monoclinic BiBr₃ (bismuth bromide) (space group P2₁/c) (+1% uniaxial strain along [010]) was studied in vdW-DF2 (remark: doubtful), where its hole conductivity effective mass (directional harmonic mean) equals 2.389 m_0.

Within r2SCAN+rVV10, MgScZn (space group P4/nmm) is found to have a mean atomic volume of 19.6 Å3/atom.

B4NP2As (space group P3m1) (at 2.5 GPa) was studied in DFT-r2SCAN, where its unit-cell parameter a equals 3.099 Å, its c lattice constant equals 10.24 Å, its crystallographic density Dx equals 3.787 g/cc, its average nearest-neighbor distance equals 1.829 Å, its distance from phosphorus to the closest atom in its first coordination shell equals 1.908 Å and its longest P–neighbour distance in the first coordination sphere equals 1.969 Å.

orthorhombic TlGaTe₂ (thallium gallium telluride) (space group Ama2) was studied in DFT (LDA) (remark: doubtful), where its hole conductivity effective mass (directional harmonic mean) equals 0.728 m_0. In the lab, TlGaTe2 (I4/mcm) shows a hole mass of 0.73 m_e (Hall effect analysis).

Within DFT (LDA), monoclinic Ge₂Nb₂Si₄W (space group C2/m) (+1% uniaxial strain along [001]) is found to have a density of electronic states g(E) within roughly 0.2 eV on either side of the Fermi level of 0.277 states/eV per atom.

tetragonal BiCuTe₂ (space group I4̄2d) was studied in SevenNet-0 (machine-learned potential), where its VRH shear modulus G equals 3.93 GPa, its VRH Young's modulus equals 11.41 GPa, its elastic stiffness constant C11 equals 46.09 GPa, its elastic stiffness constant C12 equals 38.97 GPa, its elastic stiffness constant C13 equals 34.75 GPa and its elastic stiffness constant C33 equals 39.19 GPa.

monoclinic CdI₄Ta (space group C2/m) was studied in TASK (remark: doubtful: a missing or small moment may come from starting with too little spin, or none), where its density of electronic states g(E) within roughly 0.2 eV on either side of the Fermi level equals 0.615 states/eV per atom.

Ca3SbBrCl2 (space group P4/mmm) was studied in DFT-PBEsol, where its effective mass of electrons equals 0.38 m_0.